DFT results

zinc aluminate spinel | mBJ | calculated widest gap near the Fermi level: 5.887 eV | calculated gap between filled and empty levels: 5.887 eV
Ca4BiTe2I (space group #139), Si_Bi, 1 in 4 | r2SCAN meta-GGA (remark: doubtful: the run may have ended in a false, metastable or unconverged electronic or spin state) | calculated widest gap near the Fermi level: 0.988 eV | calculated gap between filled and empty levels: 0.000 eV
InGaAl3N5 (space group #8) | DFT-LDA | calculated widest gap near the Fermi level: 2.071 eV | calculated gap between filled and empty levels: 2.071 eV
In3Ga4P4As3 (space group #160) | OFR2 | calculated widest gap near the Fermi level: 0.244 eV | calculated gap between filled and empty levels: 0.244 eV
Li2PdTeO6 (space group #146), neutral V_Pd, 40-atom cell | DFT (PBEsol) | calculated widest gap near the Fermi level: 1.893 eV | calculated gap between filled and empty levels: 0.031 eV
delafossite cuprous aluminate (space group #166), Se_Al, 1 in 7 | DFT (PBEsol) (remark: doubtful) | calculated widest gap near the Fermi level: 1.081 eV
MgP2H10O10 (space group P-1), Te substituting for P, 1 in 4 | HSE06+D3(BJ) | calculated widest gap near the Fermi level: 2.506 eV | calculated gap between filled and empty levels: 2.323 eV | net spin moment of the cell: 1 μB | largest spin moment on one atom: 0.102 μB
CdHgTe2 (space group P3m1), neutral Te vacancy (site 2 of 6), 36-atom cell | HSE06 hybrid DFT | calculated widest gap near the Fermi level: 0.680 eV | calculated gap between filled and empty levels: 0.680 eV
AgCuIn2Se2Te2 (space group #5), neutral V_Te, 32-atom cell | TPSSh (remark: doubtful) | calculated widest gap near the Fermi level: 0.542 eV | calculated gap between filled and empty levels: 0.542 eV
HgZn7SeTe7 (space group #6) | DD-r2SCANH+SOC | calculated widest gap near the Fermi level: 1.435 eV | calculated gap between filled and empty levels: 1.435 eV
AgIn2Te3I (space group #1) | r2SCAN meta-GGA | calculated widest gap near the Fermi level: 0.861 eV | calculated gap between filled and empty levels: 0.861 eV
In2Ga3P2Sb3 (space group Cm), Mg substituting for In (next to 2 P and 2 Sb), 1 in 6 | HSE06 hybrid DFT | calculated widest gap near the Fermi level: 0.614 eV | calculated gap between filled and empty levels: 0.000 eV
Sr3Bi2Se6 (space group #166) | HISS | calculated widest gap near the Fermi level: 1.463 eV | calculated gap between filled and empty levels: 1.463 eV
RbCuO (space group #139), Ra_Rb, 1 in 12 | HSE06 hybrid DFT | calculated widest gap near the Fermi level: 2.486 eV | calculated gap between filled and empty levels: 0.000 eV
silver thioarsenate (space group #31), Te_S (site 1 of 3), 1 in 16 | sX-LDA | calculated widest gap near the Fermi level: 1.091 eV | calculated gap between filled and empty levels: 1.091 eV
4H-silicon carbide, Ni_Si (site 1 of 2), 6.25% Ni | DFT (PBEsol) | calculated widest gap near the Fermi level: 0.720 eV | calculated gap between filled and empty levels: 0.000 eV; vs experiment: undoped SiC (4H, P63mc): band gap 3.3 eV (indirect)
BeY3CrS7 (space group #173) | SCAN0 (remark: not the ground state) | calculated widest gap near the Fermi level: 2.889 eV | calculated gap between filled and empty levels: 2.889 eV | largest spin moment on one atom: 3.037 μB
Cs2CaI4 (space group I4/mmm), Br substituting for I (2-fold site), 1 in 20 | AM05 | calculated widest gap near the Fermi level: 3.706 eV | calculated gap between filled and empty levels: 3.706 eV
Al6C3N2 (space group #166), Te_N, 1 in 8 | HISS | calculated widest gap near the Fermi level: 0.806 eV | calculated gap between filled and empty levels: 0.000 eV
AgAlGeO4 (space group #82) | DD-r2SCANH | calculated widest gap near the Fermi level: 5.220 eV | calculated gap between filled and empty levels: 5.220 eV
TiSi2C3 (space group #8) | HSE06 hybrid DFT | calculated widest gap near the Fermi level: 2.385 eV | calculated gap between filled and empty levels: 2.385 eV
LaAuS2 (space group #7) | HSE06 hybrid DFT | calculated widest gap near the Fermi level: 2.624 eV | calculated gap between filled and empty levels: 2.624 eV
platinum triiodide (space group #15), Ir_Pt (6-fold site), 1 in 8 | r2SCAN meta-GGA | calculated widest gap near the Fermi level: 0.534 eV | calculated gap between filled and empty levels: 0.000 eV
CsLiMgS2 (space group #12), P_S (5-fold site), 1 in 12 | HSE06+SOC | calculated widest gap near the Fermi level: 1.754 eV | calculated gap between filled and empty levels: 1.707 eV | net spin moment of the cell: 1 μB | largest spin moment on one atom: 0.339 μB | largest orbital moment on one atom, in size: 0.005 μB
Pb4S3Se (space group #47), neutral S_Se, 32-atom cell | rVV10 | calculated widest gap near the Fermi level: 0.390 eV | calculated gap between filled and empty levels: 0.390 eV
PdGeSe3 (space group #12), Sb_Se (site 1 of 3), 1 in 18 | HSE06 hybrid DFT | calculated widest gap near the Fermi level: 0.978 eV | calculated gap between filled and empty levels: 0.978 eV | net spin moment of the cell: 1 μB | largest spin moment on one atom: 0.351 μB
Ti2Si5C7 (space group R3m), P substituting for Si (site 2 of 5), 20% P | HSE06 hybrid DFT (remark: doubtful: the moment doesn't fit the electron count, so bands are partly filled on this k-mesh) | calculated widest gap near the Fermi level: 0.991 eV | calculated gap between filled and empty levels: 0.000 eV | net spin moment of the cell: 0.875 μB | largest spin moment on one atom: 0.503 μB
chalcopyrite zinc tin arsenide, Pb_Sn, 1 in 8 | HSE06 hybrid DFT | calculated widest gap near the Fermi level: 0.508 eV | calculated gap between filled and empty levels: 0.508 eV; vs experiment: undoped ZnSnAs2 (I-42d): band gap 0.7 eV (polycrystal, thermal gap from Arrhenius slope of high-temperature conductivity)
Cd3HgSe2Te2 (space group Pm), neutral Se vacancy (next to 3 Cd and 1 Hg), 32-atom cell | DFT-LDA | calculated widest gap near the Fermi level: 0.455 eV | calculated gap between filled and empty levels: 0.455 eV
PbClBr (space group #62), Sn_Pb, 1 in 8 | r2SCAN meta-GGA | calculated widest gap near the Fermi level: 3.487 eV | calculated gap between filled and empty levels: 3.487 eV
Ga2SSeTe (space group #9) | HSE06 hybrid DFT | calculated widest gap near the Fermi level: 2.547 eV | calculated gap between filled and empty levels: 2.547 eV
Sr4AuN2I (space group #166), neutral Au_I, 32-atom cell | HSE06 hybrid DFT | calculated widest gap near the Fermi level: 1.381 eV | calculated gap between filled and empty levels: 1.381 eV